| Compound | Space group | System | Theory | Remark | Result | experiment |
|---|---|---|---|---|---|---|
| V5Fe3CoSb4 | R3m | - | PBE | - | volume per atom 15.7 Å³/atom | - |
| ordered GeS0.4Se0.6 | Immm | at 1 GPa | PBEsol | - | longest S bond length in the first coordination shell 2.725 Å; ΔV/V0 -1.378 % | - |
| Ni3O4 | Fd-3m | +3% biaxial strain in the (001) plane, other dimensions held | PET-OMat-S (machine-learned potential) | - | strain-induced change in total energy 15.11 meV per atom; average in-plane stress (tensile positive) 7.612 GPa | - |
| SnCdS2 | P4/mmm | - | r²SCAN+rVV10 | - | elastic tensor component C33 146.3 GPa; elastic tensor component C44 23.13 GPa | - |
| LaIn2Sn | P4/mmm | +1.5% biaxial strain in the (110) plane, other dimensions held | PBE | doubtful: the k-mesh, or the interpolation on it, may be too coarse | N(E) within ~0.2 eV of EF 0.648 states/eV per atom; mean Fermi velocity ⟨vF⟩ 4.735 10⁵ m/s | - |
| Ba3Sc2S6 | I4/mmm | - | PBEsol | - | hole eff. mass (directional harmonic avg.) 0.596 mₑ | - |
| In4AlBN6 | P3m1 | - | PBEsol | - | mass per unit volume 6.131 g/cm^3; mean nearest-neighbour (NN) spacing 1.949 Å; a-axis length 3.361 Å; unit-cell edge length c 16.09 Å; average In-site bond length (4 nearest neighbors) 2.119 Å | - |
| perovskite KTaO3 | - | -1% biaxial strain in the (001) plane | SevenNet-l3i5 (machine-learned potential) | - | volume per atom 12.9 Å³/atom | unstrained KTaO3 (Pm-3m): volume = 12.69 Å³/atom (298 K, diffraction) |
| Ge5C7 | P3m1 | at 4 GPa | r²SCAN+rVV10 | - | volume per atom 11.0 Å³/atom | - |
| Y2C2N4O | C2/c | +1% biaxial strain in the (001) plane, other dimensions held | PBE | - | mean nearest-neighbour (NN) spacing 1.591 Å; shortest C–neighbor distance in the first coordination shell 1.232 Å; longest C bond length in the first coordination shell 1.241 Å | - |
| SnSrZr2O6 | Amm2 | - | PBEsol | doubtful | hole eff. mass (directional harmonic avg.) 2.551 mₑ | - |
| CeTe3 | - | 2D sheet | MS2 | - | largest on-site spin moment 0.684 Bohr magnetons | - |
| TaMoTe4 | - | 2D sheet | PET-OMAD-S (machine-learned potential) | - | ΔHf -0.28 eV atom⁻¹ | - |
| AuAg3 | R-3m | - | PBEsol | - | ΔHf -0.02 eV atom⁻¹ | - |
| GaP | R-3m | - | PBE | - | calculated direct gap Eg,dir 1.139 eV | GaP (zincblende, F-43m): smallest direct gap = 2.8 eV (Γ15v to Γ1c) |
| AlInGa2Sb4 | P222 | - | PBEsol | - | volume per atom 23.9 Å³/atom | - |